Calculated properties

MgHg2SSe2 [Cmc21] by LDA → electron effective mass 0.06 electron masses
Pt-Pd-Ni compound Pt4PdNi7 [P-1] by PBEsol → formation energy 0.0 eV per atom
Rh3Cu2Ag2 [Cmcm] by r2SCAN → density of states within about 0.4 eV of the Fermi level 0.816 states/eV per atom, spin polarisation near the Fermi level -15.61 %, largest spin moment on one atom 0.712 μB
GeSbTe3 [P21/m], +0.75% shear deformation between [010] and [100] by rev-vdW-DF2 → energy relative to the unstrained cell 0.056 meV/atom, shear stress 0.079 GPa
HfSn2PtSe8 [P2/m] by rev-vdW-DF2 → volume 25 Å³ per atom
LaTa2Ge2 [I4/mmm], -1.5% biaxial strain in the (100) plane by PBEsol → density of states within about 0.2 eV of the Fermi level 0.341 states/eV per atom, energy relative to the unstrained cell 3.876 meV/atom, mean in-plane stress, positive in tension -1.948 GPa
Nb-W-Fe compound Nb3WFe2 [P4/mmm], in the ferromagnetic phase by LDA → density of states within about 0.4 eV of the Fermi level 0.944 states/eV per atom, spin polarisation near the Fermi level 25.46 %, largest spin moment on one atom 1.090 μB
CoRh3Sb4S4 [R3] by PET-OMat-S (machine-learned potential) → bulk modulus 120 GPa
scandium nickel titanium silicide ScNiTiSi2 [C2/m] by PET-OMat-S (machine-learned potential) → volume 15 Å³ per atom
CuV2O6 [P-1], -0.8% biaxial strain in the (001) plane by HSE06 → largest spin moment on one atom 0.768 μB, energy relative to the unstrained cell 0.620 meV/atom, mean in-plane stress, positive in tension -0.901 GPa; vs experimental value: CuV2O6 (P-1): ordered moment = 0.72 μB (for Cu, assuming one of two possible magnetic structures, extrapolated to 0 K, by neutron diffraction, on a powder)
NbPt2SSe5 [P3m1] by r²SCAN-L (remark: doubtful: it includes the strain energy of another functional's geometry) → formation energy -0.6 eV per atom
Cr-Pt-Ga compound CrPtGa [P3m1] by r2SCAN → formation energy -0.3 eV per atom
MgZn4S4Te [Imm2] by PET-OMat-S (machine-learned potential) → bulk modulus 59 GPa
lanthanum nickel nitride La3Ni2N6 [I4/mmm] by AM05 (remark: not the ground state; doubtful) → density of states within about 0.4 eV of the Fermi level 0.923 states/eV per atom
strontium rhodium tin arsenide SrRh6Sn3As [P-6m2] by PET-OMAD-S (machine-learned potential) → formation energy -0.5 eV per atom
Ru-Ga compound Ru8Ga [I4/mmm], in the unit cell of Cu8Ga by HSEsol → density of states within about 0.2 eV of the Fermi level 0.479 states/eV per atom